γ-CuBr in F-43m was studied in DFT-r2SCAN, where its calculated E$_g$ equals 0.9 eV. In experiments on it, the band gap is 3.07 eV (1.6 K). Within DFT-PBEsol, B1 lithium fluoride is found to have a calculated E$_g$ of 9.1 eV. Measurements on it find a band gap of 14.2 eV. Within r2SCANh, BaMg2P2 in P-3m1 (on the lattice of BaCd2P2) is found to have a calculated E$_g$ of 2.0 eV. rhombohedral B$_2$AsSb in R3m (+4.5% biaxial strain in the (11-20) plane) was studied in HSE06@PBE, where its calculated E$_g$ equals 0.9 eV. Within HSE06@PBE, α-quartz silica (+2% biaxial strain in the (0001) plane) is found to have a calculated E$_g$ of 7.6 eV. As measured, unstrained SiO2 (quartz, P3121) has a band gap of 9.0 eV (approximate). tetragonal ordered Cd$_{0.5}$Zn$_{0.5}$O in P$\bar{4}$m2 was studied in DFT-HSE06, where its calculated E$_g$ equals 1.4 eV. Within DFT-r2SCAN, hexagonal TiAl in P6$_3$/mmc is found to have a calculated E$_g$ of 0.0 eV. Measurements on TiAl (P4/mmm) find a band gap of 0 eV (metallic, no gap). tetragonal yttrium dicarbide (at 6 GPa) was studied in DFT-PBE, where its calculated E$_g$ equals 0.0 eV. Measurements on YC2 (I4/mmm) at ambient pressure find a band gap of 0 eV (a metal, no gap). half-Heusler PtScSb was studied in DFT-HSE06, where its calculated E$_g$ equals 1.0 eV. Within PBE0@PBE, GaYN2 in P-4m2 is found to have a calculated E$_g$ of 2.2 eV. trigonal AlYScN$_3$ in P3m1 was studied in r2SCAN+rVV10, where its calculated E$_g$ equals 0.7 eV. Within PBE+D3(BJ), beta-lithium aluminide (-1% uniaxial strain along [110]) is found to have a calculated E$_g$ of 0.0 eV. Experiment gives unstrained LiAl (NaTl type, Fd-3m) a band gap of 0 eV (metallic, no gap). rhombohedral sodium azide (+3% uniaxial strain along [11-20], other dimensions held) was studied in DFT-PBEsol, where its calculated E$_g$ equals 4.0 eV. 3C-SiC in F-43m (-3.6% biaxial strain in the (001) plane) was studied in GFN1-xTB (tight binding), where its calculated E$_g$ equals 1.7 eV. In experiments on unstrained SiC (F-43m), the band gap is 2.3 eV. Within PBEsol0, zinc-blende gallium phosphide is found to have a calculated E$_g$ of 2.9 eV. Experimentally, it has a band gap of 2.3 eV (zinc-blende, indirect). antifluorite sodium telluride was studied in PBEsol+D3(BJ), where its calculated E$_g$ equals 2.3 eV. Within MS2, ScAu2In in Fm-3m is found to have a calculated E$_g$ of 0.0 eV. Within HSE06@PBE, B1 calcium telluride (+2% biaxial strain in the (001) plane) is found to have a calculated E$_g$ of 2.4 eV. Experimentally, unstrained CaTe (Fm-3m) has an optical gap of 4.1 eV. zinc-blende boron phosphide (-1.2% uniaxial strain along [111]) was studied in PBE0, where its calculated E$_g$ equals 2.7 eV. When unstrained BP (adamantine, F-43m) is measured, the band gap is 2.0 eV (300 K). Within DFT-PBE, delta-SnAu in P6$_3$/mmc (+1.6% biaxial strain in the (11-20) plane, other dimensions held) is found to have a calculated E$_g$ of 0.0 eV. Measurements on unstrained SnAu (B8_1, P63/mmc) find a band gap of 0 eV (a metal, no gap). Within DFT-HSE06, NaCl-type sodium bromide (-0.5% biaxial strain in the (110) plane) is found to have a calculated E$_g$ of 5.3 eV. Measurements on unstrained NaBr (Fm-3m) find a band gap of 7.1 eV. trigonal Nb$_2$ZrC$_3$ in P$\bar{3}$m1 was studied in DFT (LDA), where its calculated E$_g$ equals 0.0 eV. hexagonal lithium borocarbide in P6$_3$/mmc was studied in HSE06@PBE, where its calculated E$_g$ equals 1.6 eV. cristobalite-type boron arsenate (at 9 GPa) was studied in PBE0@PBE, where its calculated E$_g$ equals 7.7 eV. Within GFN1-xTB (tight binding), orthorhombic ordered Si$_{0.5}$Ge$_{0.5}$ in Pmma (-1.5% biaxial strain in the (001) plane, other dimensions held) is found to have a calculated E$_g$ of 0.0 eV. In experiments on Si0.5Ge0.5 (alloy, amorphous), the optical gap is 1.43 eV (film, hydrogenated a-Si,Ge:H, about 50 at.% Ge, magnetron sputtered, Tauc plot). Within DFT-PBEsol, D022 hafnium trialuminide is found to have a calculated E$_g$ of 0.0 eV. zinc-blende ZnTe (at 2 GPa) was studied in HSE06@PBE, where its calculated E$_g$ equals 2.4 eV. Measurements on ZnTe (cubic, F-43m) at ambient pressure find a band gap of 2.28 eV (300 K, direct). Within DFT-r2SCAN, tetragonal Pb$_2$CdS$_2$Se in I4/mmm (on the lattice of MgPb2S2Se) is found to have a calculated E$_g$ of 0.2 eV. Within RPBE, zinc-blende AlP in F-43m (+1% biaxial strain in the (001) plane) is found to have a calculated E$_g$ of 1.7 eV. As measured, unstrained AlP (F-43m) has a band gap of 2.5 eV. Within DFT-HSE06, trigonal Al$_2$InN$_3$ in P3m1 is found to have a calculated E$_g$ of 2.3 eV. Within DFT (LDA), cubic IrV$_3$ in Pm$\bar{3}$n (on the lattice of Ti3Ir) is found to have a calculated E$_g$ of 0.0 eV. In experiments on unstrained IrV3 (A15, Pm-3n), the band gap is 0 eV (a metal, no gap). Within HSEsol, cubic aluminum antimonide in F$\bar{4}$3m is found to have a calculated E$_g$ of 1.8 eV. In experiments on it, the band gap is 1.6 eV (sphalerite, 298 K).